DFT results

Compound  Space group  System  Theory  Remark  Result  measured
Ga5Al3As6Sb2  Pm, no. 6  point defect Va_Ga^× (site 2 of 5), 32 atoms per supercell, pure elements as reference  PET-OMAD-S (machine-learned potential)  -  defect formation energy 2.7 eV  -
CsKCd2P2  P-3m1  (11-20) surface, 6.6 Å film  DFT-LDA  -  computed VBM–CBM gap 0.5 eV  -
InLaGa  P-62m, no. 189  -  BEEF-vdW  -  mean atomic volume 27 Å^3/atom  -
In2AlBSb4  P1, no. 1  point defect Va_B^×, 32 atoms per supercell, pure elements as reference  SevenNet-l3i5 (machine-learned potential)  -  defect formation energy -1.8 eV  -
Y2C  Fd-3m, no. 227  -  MACE-MPA-0 (machine-learned potential)  -  mean atomic volume 23 Å^3/atom  Y2C (R-3m): volume 22.71 Å³/atom (diffraction)
Ti2VSi6  C222, no. 21  point defect Va_Ti^×, 36 atoms per supercell, pure elements as reference  r²SCAN+D3(BJ)  doubtful: it includes the strain energy of another functional's geometry  defect formation energy 4.4 eV  -
Mg5Sn2  Ibam, no. 72  -  r²SCAN+rVV10  -  average DOS within approximately ±0.4 eV of the Fermi level 0.356 states/eV per atom  -
Ba2CaReO6  I4/m  -  rev-vdW-DF2  -  average DOS within approximately ±0.4 eV of the Fermi level 0.439 states/eV per atom  -
HfPt2S6  R-3  -  GW (G0W0 from PBEsol)  -  computed minimum direct band gap 2.136 eV  -
MnAl  -  slab cut parallel to the (100) plane, thickness: approx. 8 Å, indexing: ordered cell, substitution: In for outermost Al  DFT-LDA  -  WF 4.6 eV  -
Cs3CoH6(110) surface  Fm-3m, no. 225  9.3 Å thick film  hybrid DFT (HSE06)  -  EA 1.4 eV  -
IrNiSi4(11-20) surface  R-3m, no. 166  3.9 Å thick film  rev-vdW-DF2  doubtful: it includes the strain energy of another functional's geometry  specific surface energy 1.5 J/m^2  -
In6PAsSb4  P1, no. 1  point defect Sn_Sb (site 3 of 4), substituted fraction x = 1/8  DFT (r2SCAN)  -  substitution energy E_sub 0.9 eV  -
Ca2Ni2Ge  -  slab cut parallel to the (100) plane, roughly 9 angstroms thick, using the ordered phase's crystallographic axes  hybrid DFT (HSE06)  -  WF 2.8 eV  -
Mg2MnBr6  P-31m, no. 162  -  rVV10  -  magnetic moment per atom 0.6 μ_B/atom  -
IrGe4(001) surface  Ccce, no. 68  5.7 Å thick film  HSEsol  doubtful: it includes the strain energy of another functional's geometry  specific surface energy 1.1 J/m^2  -
Ni2In3  P-3m1  Mn substituting for In (11-fold site), 1 in 18  hybrid DFT (HSE06)  doubtful: the average over energy may be far from the value at the Fermi level itself, and can even change the other way  average DOS within approximately ±0.4 eV of the Fermi level 0.280 states/eV per atom  -
HgZn3SeTe3  Amm2, no. 38  -  DFT (r2SCAN)  -  a-axis lattice constant 4.328 angstrom; b lattice parameter 8.670 angstrom; cell length c 12.25 angstrom  -
RhPt3Sb8(0001) surface  R-3, no. 148  7.4 Å thick film  SOGGA  -  specific surface energy 1.2 J/m^2  -
Na2TiO3  -  slab cut parallel to the (001) plane, ≈8-Å-thick layer  hybrid DFT (HSE06)  -  computed minimum direct band gap 4.865 eV  -
MnPtSe4  C2/m, no. 12  freestanding sheet, 1-layer  TM  not the ground state  magnetic moment per atom 0.5 μ_B/atom  -
NbCo4Cu  F-43m, no. 216  point defect Co_Cu^×, 24 atoms per supercell, pure elements as reference  PET-OMat-S (machine-learned potential)  -  defect formation energy 0.1 eV  -
La3Ga3Al  P-1, no. 2  point defect Va_La^× (next to 2 Al, 6 Ga and 4 La), 28-atom supercell  DFT-LDA  -  average DOS within approximately ±0.4 eV of the Fermi level 0.700 states/eV per atom  -
LaRhNiAl2  Cmme, no. 67  point defect Ir_Rh, substituted fraction x = 1/6  r²SCAN-L  doubtful: it includes the strain energy of another functional's geometry  substitution energy E_sub -0.1 eV  -
SnGeSi10  Pmm2, no. 25  point defect P_Si (site 8 of 10), substituted fraction x = 1/20  rSCAN  doubtful: it includes the strain energy of another functional's geometry  substitution energy E_sub 0.2 eV  -
HfNbIn  I4mm  (110) surface, 12.5 Å film  DFT (r2SCAN)  -  computed VBM–CBM gap 0.0 eV  -
LaAl3O6(001) surface  C2/c, no. 15  5.4 Å thick film  r²SCAN+D3(BJ)-ATM  -  E_vac − E_VBM 5.8 eV  -
VO(100) surface  P4/nmm, no. 129  7.0 Å thick film  DFT (r2SCAN)  -  specific surface energy 1.2 J/m^2  -
TaW2MoN4(11-20) surface  P-6m2, no. 187  4.3 Å thick film  r²SCAN+SOC  -  average DOS within approximately ±0.2 eV of the Fermi level 0.495 states/eV per atom  -
BaSn2Ge2  I4/mmm, no. 139  point defect Va_Ba^×, 25-atom supercell  HSE12  -  average DOS within approximately ±0.4 eV of the Fermi level 0.335 states/eV per atom  -
TiMnCoGa  F-43m, no. 216  -  PBEsol+DMFT  -  long-time d-shell moment in the paramagnet (maximum over sites) 1.851 Bohr magnetons; largest instantaneous d-shell moment m_inst 2.544 Bohr magnetons  -
Ba2CuAuAs2  C2/m, no. 12  -  MACE-MPA-0 (machine-learned potential)  -  polycrystalline transverse sound velocity 2.127 km s⁻¹; Debye temperature from elastic wave velocities 233.9 K  -